Compound & Space group & System & Method & Remark & Result & measured \\
\hline
MoReSe$_4$ & P-6m2, hexagonal & - & PBE+D3(BJ) & - & lattice constant a 3.254 Å; c lattice constant 12.63 Å; calculated density 8.573 g/cc; nearest-neighbor distance averaged over all atoms 2.525 Å; shortest bond length from Se to its first coordination sphere 2.524 Å; d$_{max}$ from Se to its first coordination shell 2.526 Å & - \\
alpha-gallium(III) phosphate & - & -1.2% biaxial strain in the (0001) plane & GGA-PBE & - & strain perpendicular to the (0001) plane 0.604 % & - \\
SnReS$_4$ & P-6m2, hexagonal & - & GGA-PBE & doubtful: it includes the strain energy of another functional's geometry & E$_f$ -0.1 eV atom⁻¹ & - \\
FeCo$_2$Pt & Pmmm, orthorhombic & - & DFT-LDA & - & D(E) averaged from about 0.2 eV below to about 0.2 eV above E$_F$ 1.127 states/eV per atom; ⟨v$_F$⟩ 2.790 10⁵ m/s; spin polarisation near the Fermi level -38.89 %; largest atomic spin magnetic moment 2.486 Bohr magnetons & - \\
ordered InSe$_{0.5}$S$_{0.5}$ & - & nanosheet & PW91 & doubtful & E$_{vac}$ − E$_{CBM}$ 4.8 eV & - \\
4H-germanium & - & - & Tersoff (force field) & - & VRH shear modulus G 58.07 GPa; Young's modulus (Voigt–Reuss–Hill average) 138.8 GPa; elastic modulus C$_{11}$ 156.7 GPa; elastic modulus C$_{12}$ 39.44 GPa; elastic modulus C$_{13}$ 31.26 GPa; elastic modulus C$_{33}$ 164.9 GPa & Ge (Fd-3m): shear modulus 54.8 GPa, Young's modulus 141 GPa (orientation average) \\
Co$_3$Ru & P-6m2, hexagonal & - & PET-OMat-S (machine-learned potential) & - & E$_f$ 0.1 eV atom⁻¹ & - \\
NaCrMoS4 & P2/m & - & GGA-PBE & doubtful & E$_f$ -0.8 eV atom⁻¹ & - \\
L12-ordered Fe$_3$Pt & - & -1% biaxial strain in the (001) plane & GGA-PBE & - & calculated density 11.61 g/cc; nearest-neighbor distance averaged over all atoms 2.613 Å; shortest bond length from Pt to its first coordination sphere 2.613 Å; d$_{max}$ from Pt to its first coordination shell 2.650 Å; strain perpendicular to the (001) plane 1.772 % & - \\
Ti2NbTa2C5 & R3m & -2.25% uniaxial strain along [0001] & GGA-PBEsol & - & calculated bandgap energy 0.0 eV & - \\
rock-salt lead monoselenide & - & - & PET-MAD-S 1.6 (machine-learned potential) & - & VRH shear modulus G 22.01 GPa; Young's modulus (Voigt–Reuss–Hill average) 57.21 GPa; elastic modulus C$_{11}$ 111.7 GPa; elastic modulus C$_{12}$ 15.48 GPa; elastic modulus C$_{44}$ 12.24 GPa; Poisson's ratio from the Hill-averaged bulk and shear moduli 0.299 & shear modulus 25.3 GPa (rock salt, ultrasonic sound velocity), Young's modulus 65.2 GPa (300 K, ultrasonic pulse-echo), C11 123.7 GPa (300 K), C12 19.8 GPa (rock salt, 195.8 K), C44 15.9 GPa (300 K), Poisson's ratio 0.29 (300 K, ultrasonic pulse-echo) \\
CoRhAs & P-62m, hexagonal & at 6 GPa & GGA-PBEsol & - & lattice constant a 6.245 Å; c lattice constant 3.466 Å; calculated density 10.07 g/cc; nearest-neighbor distance averaged over all atoms 2.375 Å; shortest bond length from As to its first coordination sphere 2.321 Å; d$_{max}$ from As to its first coordination shell 2.588 Å & - \\
LiHgP & F-43m, cubic & +2% biaxial strain in the (111) plane & HSE & doubtful: the gap is so narrow that the bands may be crossed or inverted & calculated direct band gap 0.111 eV & - \\
InGaAlN$_3$ & Cc, monoclinic & +0.8% uniaxial strain along [010] & GGA-PBE & - & d$_{max}$ from Ga to its first coordination shell 1.985 Å; ⟨ε$_⊥$⟩ -0.205 % & - \\
WGe2SiO8 & Cmm2 & - & r²SCAN & - & D(E) averaged from about 0.4 eV below to about 0.4 eV above E$_F$ 0.201 states/eV per atom & - \\
CoPtCu & P3m1 & on the lattice of CoNiCu & SCAN & - & D(E) averaged from about 0.2 eV below to about 0.2 eV above E$_F$ 0.661 states/eV per atom; spin polarisation near the Fermi level -63.13 %; largest atomic spin magnetic moment 1.818 Bohr magnetons & - \\
SnPbGe$_2$ & P-4m2, tetragonal & - & PET-OMAD-S (machine-learned potential) & - & E$_f$ 0.2 eV atom⁻¹ & - \\
W3HfSe6Te2 & P-6m2 & - & optB88-vdW & - & E$_f$ -0.5 eV atom⁻¹ & - \\
In$_4$Ga$_4$As$_7$Sb & Amm2, orthorhombic & -0.8% uniaxial strain along [100] & GGA-PBEsol & - & cell volume per atom 26 Å^3/atom & - \\
MoS2 & - & sheet, +1.2% biaxial strain in its plane & DFT-LDA & - & VBM depth below vacuum 5.9 eV & - \\
TaSnPt2Te8 & P2/m & +0.75% biaxial strain in the (001) plane & r2SCAN+D3(BJ) & - & D(E) averaged from about 0.4 eV below to about 0.4 eV above E$_F$ 0.503 states/eV per atom; strain energy E$_s$ 0.558 meV/atom; half-trace of the in-plane stress tensor (compression negative) 0.497 GPa & - \\
elpasolite caesium lithium yttrium chloride & Fm-3m, cubic & -2.4% uniaxial strain along [001], other dimensions held & GGA-PBE & - & nearest-neighbor distance averaged over all atoms 2.825 Å; shortest bond length from Cl to its first coordination sphere 2.547 Å; d$_{max}$ from Cl to its first coordination shell 2.666 Å & - \\
yttrium orthoborate & R-3c, rhombohedral & - & GGA-PBE & doubtful & hole effective mass m$_h$* harmonically averaged over directions 1.442 m₀ & - \\
Co$_2$FeSi & Fm-3m, cubic & - & GGA-PBE & - & largest atomic spin magnetic moment 2.774 Bohr magnetons; Poisson's ratio from the Hill-averaged bulk and shear moduli 0.311; polycrystalline longitudinal sound velocity 6.538 km/s; S-wave velocity of the polycrystalline material 3.424 km/s; elastic-constant Debye temperature T$_D$ 510.9 K & ordered moment 2.6 μB (L2_1 full Heusler, for Fe, 300 K, XMCD at L2) \\